Crystal  Symmetry  Theory  Remark  ΔH_f [eV per atom]  expt.
CoAu2In2  P3m1  PET-OMat-S (machine-learned potential)  -  -0.02  -
BaPt3Si2  P6/mmm  OFR2  -  -0.79  -
Na3Ag3Sb2  R-3m  DFT-PBEsol  -  -0.24  -
Cd2HgZnTe4  P3m1  DFT-r2SCAN  -  -0.46  -
ScCo3Al2  P4/mmm  DFT-r2SCAN  -  -0.40  -
MgZr3  Pmm2  DFT-r2SCAN  -  0.08  -
GaAl5P3Sb3  Pmm2  DFT (LDA)  doubtful: it includes the strain energy of another functional's geometry  -0.33  -
SrAlGa4  P6/mmm  DFT-PBEsol  -  -0.29  -
Ba2Sr2Zn  P4/mmm  DFT-r2SCAN  -  -0.02  -
wurtzite BeS  -  HSE06+D3(BJ)  doubtful: it includes the strain energy of another functional's geometry  -1.26  BeS (F-43m): formation enthalpy = -56.1 kcal/mol (298 K)
Ta2N  P-31m  DFT (LDA)  -  -1.25  formation enthalpy = -270.7 kJ/mol (298.15 K, combustion bomb calorimetry)
ZrTaRu  I4mm  DFT (LDA)  doubtful: it includes the strain energy of another functional's geometry  -0.34  -